compound  space group  system  functional  volume per atom [Å^3/atom]  measured
NaLiTi4O8  F-43m  -  PET-OMat-S (machine-learned potential)  11.4  -
CsCuCl3 (cesium copper trichloride)  P6_3/mmc, #194  at 1 GPa  SevenNet-l3i5 (machine-learned potential)  26.4  CsCuCl3 (P6122) at ambient pressure: volume 26.94 Å³/atom (diffraction)
InAl2Sb3  P1, #1  -  r²SCAN+D3(BJ)-ATM  30.9  -
ordered Sn1.5Ge0.5C  P6_3mc, #186  -2.25% biaxial strain in the (0001) plane  PBEsol  19.2  -